hexagonal WSi2 (P6222), neutral W vacancy defect, supercell of 27 atoms, under tungsten-rich conditions | r2SCAN+D3(BJ)-ATM+SOC | formation enthalpy: 2.24 eV
W5Re2 (C2/m) | PBEsol | minimum nearest-neighbour distance: 2.661 angstrom
In2GaSb3 (P3m1), Sn atom occupying an In lattice site (site 1 of 2), on 1 of 8 sublattice sites | PBE | electronic density of states near the Fermi level (within about 0.4 eV): 0.136 states/eV per atom
BaLaAuSi3 (Amm2), As atom occupying a Si lattice site (site 1 of 6), on 1 of 12 sublattice sites | PBE (remark: doubtful: it includes the strain energy of another functional's geometry) | substitutional energy: -0.67 eV
monoclinic HfO2, (010) surface plane, thickness t = 10.4 Å | LDA | electron affinity: 2.14 eV; vs experimental value: HfO2 (phase not stated): electron affinity 2.5 eV
Ta2W3 (Fmmm), (010) surface plane, thickness t = 6.8 Å | PBE (remark: doubtful: it includes the strain energy of another functional's geometry) | E_surf: 2.94 J m-2
fcc Ni, (111) surface plane, thickness t = 10.0 Å | PW91 | electronic density of states near the Fermi level (within about 0.2 eV): 1.833 states/eV per atom | electron spin polarization in an energy window around EF: -81.01 % | largest local magnetic moment (spin contribution): 0.656 μ_B
MgSb2O6 (P42/mnm), N atom occupying an O lattice site (site 1 of 2), on 1 of 24 sublattice sites | PBE | calculated largest spacing between adjacent energy levels near the Fermi level: 1.277 eV | calculated electronic gap between occupied and empty levels: 1.277 eV; vs experimental value: undoped MgSb2O6 (P42/mnm): optical gap 4.3 eV (powder, optical)
Sn2GeSeTe2 (P21/m) | PBE | lattice parameter a: 7.548 angstrom | cell length b: 4.358 angstrom | unit-cell edge length c: 10.76 angstrom | density: 6.047 g/cm^3 | average distance from each atom to its closest neighbor: 2.933 angstrom | cell angle beta (conventional cell): 90.45 °
Ag2GeS3 (Cmc21), (010) surface, 3.5 Å film | HSE06@PBE | electron affinity: 3.65 eV
wurtzite CdS, Cl atom occupying a S lattice site, on 1 of 18 sublattice sites | PET-OMat-S+D3(BJ) (machine-learned potential) | substitutional energy: -0.10 eV
zinc-blende GaP (F-43m), (110) surface, 9.6 Å film | PBEsol+D3(BJ) | E_surf: 1.16 J m-2; vs experimental value: surface energy 1.9 J/m² (zinc-blende, (110) face)
Pd2HgCoO4 (C2/m) | PET-OMAD-S (machine-learned potential) | V/N: 12.8 Å³/atom
MgGeTi2O6 (R3) | SCAN | effective mass of electrons: 2.35 m₀
Sc2In2AlN5 (R3m), neutral antisite Al on the In sublattice (site 1 of 2), 40-atom cell, μi = μi(pure element) | PET-OMat-S (machine-learned potential) | formation enthalpy: -2.27 eV
α-Sc | PBEsol | electronic density of states near the Fermi level (within about 0.4 eV): 1.700 states/eV per atom